{"compound": "Rh3AgSe8", "space_group": "R-3, No. 148", "method": "r2SCAN+rVV10", "cell volume per atom [Å3/atom]": 19.2}
{"compound": "Ge2AsP", "space_group": "P6_3mc, No. 186", "method": "r2SCAN+rVV10", "cell volume per atom [Å3/atom]": 23.2}
{"compound": "BaCdTe2", "space_group": "I-42d", "method": "r2SCAN meta-GGA", "cell volume per atom [Å3/atom]": 38.2}
{"compound": "In2CdGeN4", "space_group": "I-42m, No. 121", "method": "r2SCAN+rVV10", "cell volume per atom [Å3/atom]": 14.2}
{"compound": "TlNbO3", "space_group": "Fd-3m", "method": "HSE06 hybrid DFT", "cell volume per atom [Å3/atom]": 15.1}
{"compound": "LaScPd2BiSb", "space_group": "P-4m2", "method": "r2SCAN meta-GGA", "cell volume per atom [Å3/atom]": 24.6}
{"compound": "TiRu2Sb", "space_group": "I4/mmm, No. 139", "method": "r2SCAN+rVV10", "cell volume per atom [Å3/atom]": 15.3}
{"compound": "YBO3", "space_group": "R-3c, No. 167", "method": "HSE06 hybrid DFT", "cell volume per atom [Å3/atom]": 11.9, "expt.": "YBO3 (Cmcm): volume = 10.89 Å³/atom (diffraction)"}
{"compound": "Pd8H7", "space_group": "Fm-3m, No. 225", "method": "r2SCAN meta-GGA", "cell volume per atom [Å3/atom]": 9.1}
{"compound": "SnBaP2S6", "space_group": "P2_1, No. 4", "method": "r2SCAN meta-GGA", "cell volume per atom [Å3/atom]": 25.5}
{"compound": "Ti2MgO4", "space_group": "R3m, No. 160", "method": "r2SCAN meta-GGA", "cell volume per atom [Å3/atom]": 10.9}
{"compound": "Li2CdGeS4", "space_group": "I-42m", "method": "r2SCAN meta-GGA", "cell volume per atom [Å3/atom]": 21.1, "expt.": "Li2CdGeS4 (Pmn21): volume = 21.10 Å³/atom (296 K, diffraction)"}
{"compound": "InSiPS", "space_group": "P63mc", "method": "r2SCAN+rVV10", "cell volume per atom [Å3/atom]": 23.3}
{"compound": "NaSbSe2", "space_group": "R-3m", "method": "r2SCAN+rVV10", "cell volume per atom [Å3/atom]": 25.4}
{"compound": "Ti2O2Te", "space_group": "I4/mmm, No. 139", "method": "r2SCAN+U", "cell volume per atom [Å3/atom]": 14.9}
{"compound": "BaCa2Bi3", "space_group": "P4/mmm", "method": "rev-vdW-DF2", "cell volume per atom [Å3/atom]": 32.6}
{"compound": "FeZn3Se4", "space_group": "Pmm2, No. 25", "method": "r2SCAN meta-GGA", "cell volume per atom [Å3/atom]": 22.8}
{"compound": "TaAgLi2Te4", "space_group": "P2/m, No. 10", "method": "r2SCAN meta-GGA", "cell volume per atom [Å3/atom]": 25.0}
{"compound": "SiS2", "space_group": "I4_1/acd, No. 142", "method": "r2SCAN+rVV10", "cell volume per atom [Å3/atom]": 22.6, "expt.": "SiS2 (I-42d): volume = 21.34 Å³/atom (diffraction)"}
{"compound": "PtPS", "space_group": "Pbcn, No. 60", "method": "rev-vdW-DF2", "cell volume per atom [Å3/atom]": 18.8}
{"compound": "RhPS", "space_group": "P1", "method": "r2SCAN+rVV10", "cell volume per atom [Å3/atom]": 15.0}
{"compound": "GaInSe2S", "space_group": "Cmc2_1, No. 36", "method": "rev-vdW-DF2", "cell volume per atom [Å3/atom]": 24.8}
{"compound": "Ni3SrSb3", "space_group": "R-3c, No. 167", "method": "r2SCAN meta-GGA", "cell volume per atom [Å3/atom]": 21.2}
{"compound": "VSm2O5", "space_group": "Pnma, No. 62", "method": "r2SCAN+U", "cell volume per atom [Å3/atom]": 14.1}
{"compound": "IrLaCa4", "space_group": "I4/m, No. 87", "method": "DFT (PBEsol)", "cell volume per atom [Å3/atom]": 35.9}
{"compound": "In7As3Te6", "space_group": "F222, No. 22", "method": "HSE06 hybrid DFT", "cell volume per atom [Å3/atom]": 33.8}
{"compound": "Si3As4", "space_group": "C2/m", "method": "r2SCAN meta-GGA", "cell volume per atom [Å3/atom]": 26.2}
{"compound": "CaB2C14", "space_group": "Imm2, No. 44", "method": "r2SCAN meta-GGA", "cell volume per atom [Å3/atom]": 11.3}
{"compound": "SF7B", "space_group": "P2_13, No. 198", "system": "NSP calculation", "method": "r2SCAN+rVV10", "cell volume per atom [Å3/atom]": 18.7, "expt.": "SF7B (Pnma): volume = 13.77 Å³/atom (diffraction)"}
{"compound": "NbTa3Cu2O11", "space_group": "Cc, No. 9", "method": "r2SCAN+U", "cell volume per atom [Å3/atom]": 12.3}
{"compound": "Al2Cr3V3", "space_group": "Ia-3d, No. 230", "method": "r2SCAN meta-GGA", "cell volume per atom [Å3/atom]": 13.7}
{"compound": "Sc3LuO6", "space_group": "Ia-3, No. 206", "method": "PBE0", "cell volume per atom [Å3/atom]": 12.4}